First-principles data

Task: estimate the GGA-PBE result for CsIKNO₈ (space group I4̄m2, no. 119).
Answer: volume per atom 19.5 Å3/atom

Q: What does TPSS give for strontium aluminum silicide (SrAl₂Si₂) (space group P3̄m1, no. 164) (under 3 GPa pressure)?
A: The volume per atom is 21.6 Å3/atom.

Q: What does SevenNet-0+D3(BJ) (machine-learned potential) give for In₃SSe₂ (space group Cm, no. 8) (-3% isotropic strain within the (001) plane)?
A: The volume per atom is 27.3 Å3/atom.

Task: estimate the PET-OMAD-S (machine-learned potential) result for the Ru-Ir compound Ru₄Ir₃ (space group P3m1, no. 156).
Answer: volume per atom 13.6 Å3/atom

Task: estimate the SevenNet-l3i5 (machine-learned potential) result for the Cu-Au-In compound Cu₂AuIn (space group F4̄3m, no. 216).
Answer: volume per atom 16.1 Å3/atom

As measured, MnSe (P63mc) has a volume of 24.70 Å³/atom (diffraction).
Task: estimate the GGA-PBEsol result for manganese selenide (MnSe) (space group I4̄m2, no. 119).
Answer: volume per atom 23.0 Å3/atom

As measured, MgY (Pm-3m) has a volume of 27.65 Å³/atom (diffraction).
Q: What does r²SCAN give for B2 MgY (orthorhombic Pmma input geometry)?
A: The volume per atom is 27.8 Å3/atom.

Task: estimate the PBE+D3(BJ) result for Pt₃S₂Se₄ (space group P3̄m1, no. 164).
Answer: volume per atom 18.9 Å3/atom

Task: estimate the GGA-PBE result for chromium tungsten molybdenum nitride (Cr₂WMoN₄) (space group P3m1, no. 156) (P3m1 configuration, 14% heteroatomic pairs).
Answer: volume per atom 9.2 Å3/atom

In experiments on Cr2Te3 (P-31c), the volume is 24.27 Å³/atom (diffraction).
Task: estimate the CHGNet 0.3.0 (machine-learned potential) result for Cr2Te3 (space group P-31c).
Answer: volume per atom 25.8 Å3/atom

Q: What does GGA-PBEsol give for lithium zirconium nitride (Li₂ZrN₂) (space group P3̄m1, no. 164)?
A: The volume per atom is 10.0 Å3/atom.

When Nb (Im-3m) is measured, the volume is 18.07 Å³/atom (diffraction).
Q: What does r²SCAN give for niobium (Nb)?
A: The volume per atom is 18.0 Å3/atom.

Task: estimate the PBE+U result for calcium chromium oxide (Ca₆Cr₅O₁₅) (space group P1, no. 1).
Answer: volume per atom 12.3 Å3/atom

Q: What does GGA-PBE give for A15 triniobium aluminide (space group Pm3̄n, no. 223)?
A: The volume per atom is 17.5 Å3/atom.

When Si (Fd-3m) is measured, the volume is 20.02 Å³/atom (298 K, diffraction).
Q: What does WC give for beta-tin silicon?
A: The volume per atom is 15.1 Å3/atom.

Q: What does PET-OMat-S (machine-learned potential) give for AgGaAl (space group R-3m)?
A: The volume per atom is 19.5 Å3/atom.

Q: What does SevenNet-l3i5 (machine-learned potential) give for the W-Ag compound WAg (space group Pmma, no. 51)?
A: The volume per atom is 16.6 Å3/atom.

Q: What does PET-OMat-S (machine-learned potential) give for W3Mo2N5 (space group Amm2)?
A: The volume per atom is 10.3 Å3/atom.

Task: estimate the PET-MAD-S 1.6 (machine-learned potential) result for GeSn₂Te₃ (space group P3̄m1, no. 164).
Answer: volume per atom 30.5 Å3/atom

When VO2 (P21/c) at ambient pressure is measured, the volume is 9.79 Å³/atom (diffraction).
Task: estimate the GGA-PBE result for VO2 (space group I4/m) (at 5 GPa).
Answer: volume per atom 11.6 Å3/atom

Task: estimate the PET-OMat-S (machine-learned potential) result for cadmium manganese oxide (CdMnO₂) (space group C2/m, no. 12) (remark: doubtful).
Answer: volume per atom 12.6 Å3/atom

Task: estimate the r²SCAN result for Sr2CaSn3O9 (space group P4/mmm) (at 4.5 GPa).
Answer: volume per atom 13.0 Å3/atom

Task: estimate the GGA-PBE result for CrCoB8 (space group C2/m).
Answer: volume per atom 7.4 Å3/atom

Task: estimate the SevenNet-0 (machine-learned potential) result for platinum palladium germanide (Pt₂PdGe₂) (space group Amm2, no. 38) (under 2.5 GPa pressure).
Answer: volume per atom 16.2 Å3/atom

Q: What does GGA-PBEsol give for Ta3WO8 (space group Immm) (at 20 GPa)?
A: The volume per atom is 10.8 Å3/atom.

Task: estimate the GGA-PBE result for Fe₃Li₂O₈Te (space group P6₃mc, no. 186).
Answer: volume per atom 10.8 Å3/atom

When Ru (P63/mmc) at ambient pressure is measured, the volume is 13.55 Å³/atom (diffraction).
Q: What does GFN1-xTB (tight binding) give for ruthenium (Ru) (under 7.5 GPa pressure)?
A: The volume per atom is 13.6 Å3/atom.

Task: estimate the MACE-MPA-0 (machine-learned potential) result for Al₃Ga₃N₅P (space group Cm, no. 8) (-1.5% isotropic strain within the (001) plane).
Answer: volume per atom 12.4 Å3/atom

Task: estimate the GFN1-xTB (tight binding) result for Ga3AlP3As (space group R3m) (+3% biaxial strain in the (0001) plane).
Answer: volume per atom 23.4 Å3/atom

Q: What does GGA-PBE give for InGaAlN3 (space group P3m1) (+0.75% biaxial strain in the (11-20) plane)?
A: The volume per atom is 10.5 Å3/atom.

Q: What does MEAM (force field) give for the Mn-Fe-Ni compound MnFe₂Ni₉ (space group P4/mmm, no. 123) (-1% isotropic strain within the (001) plane)?
A: The volume per atom is 11.1 Å3/atom.

Task: estimate the GGA-PBE result for titanium niobium molybdenum silicide (Ti₂NbMoSi₄) (space group Pmm2, no. 25).
Answer: volume per atom 15.1 Å3/atom